Calculated properties

compound & space group & case & method & remark & result & measured \\
\hline
spinel MnO$_4$V$_2$ & - & - & DFT (LDA) & - & magnetic moment 0.15 μB per atom & saturation moment per atom 0.3 μB (spinel, 4.2 K) \\
CoSi$_2$Ta & Pmmm & - & PET-OMat-S (machine-learned potential) & - & lowest optical phonon at the zone centre (negative if imaginary) -54.00 cm⁻¹ & - \\
BiCo3F12 & Im-3m & - & PBE+U & - & largest spin moment on one atom 3.270 μB & - \\
wurtzite indium monophosphide & P6$_3$mc & at 0.5 GPa & GFN1-xTB (tight binding) & - & volume 26.5 Å³ per atom & InP (F-43m) at ambient pressure: volume 25.03 Å³/atom (diffraction) \\
scandium orthotantalate & Cmmm & +1.6% biaxial strain in the (001) plane & MACE-MPA-0+D3(BJ) (machine-learned potential) & - & volume 12.2 Å³ per atom & - \\
zincblende beryllium monosulfide & F$\bar{4}$3m & -0.75% uniaxial strain along [001] & DFT (LDA) & - & volume 13.7 Å³ per atom & - \\
AlCoPt & F$\bar{4}$3m & - & SevenNet-0 (machine-learned potential) & - & formation energy -0.23 eV per atom & - \\
geikielite (magnesium titanium trioxide) & R$\bar{3}$ & - & DFT-PBE & doubtful & hole mass (harmonic mean over directions) 2.658 m_e & - \\
ordered W$_{0.5}$Mo$_{0.5}$S$_2$ & P$\bar{3}$m1 & - & rev-vdW-DF2 & - & lattice constant a 3.169 Å; lattice constant c 24.74 Å; density 6.300 g/cm³; mean distance to the nearest neighbour 2.413 Å & - \\
hafnium(IV) silicate & I$\bar{4}$m2 & +1.5% biaxial strain in the (001) plane & SevenNet-l3i5 (machine-learned potential) & - & volume 11.7 Å³ per atom & unstrained HfSiO4 (I41/amd): volume 10.73 Å³/atom (diffraction) \\
K$_2$O$_6$WZr & P4/mmm & -1.6% biaxial strain in the (100) plane & DFT-PBEsol & - & lattice constant c 8.021 Å; density 5.815 g/cm³; mean distance to the nearest neighbour 2.107 Å; shortest distance from O to its first shell of neighbours 1.854 Å; longest distance from O to its first shell of neighbours 2.022 Å; strain normal to the (100) plane 0.558 % & - \\
magnetite (triiron tetraoxide) & Fd$\bar{3}$m & at 6 GPa & DFT-PBE & - & magnetic moment 0.57 μB per atom & Fe3O4 (Fd-3m) at ambient pressure: saturation moment per atom 0.6 μB (0 K) \\
AlNi$_2$Ti & Fm$\bar{3}$m & - & BLYP & - & formation energy -0.64 eV per atom & - \\
cubic perovskite rubidium triiodoplumbate & - & - & GW (G0W0 from PBE) & - & calculated smallest direct gap 2.189 eV & - \\
CGeSiSn & Cm & at 10 GPa & DFT-PBEsol & - & density of states within about 0.2 eV of the Fermi level 0.319 states/eV per atom & - \\
ordered SnS$_{0.8}$Se$_{0.2}$ & Immm & - & DFT-PBE & - & volume 25.6 Å³ per atom & - \\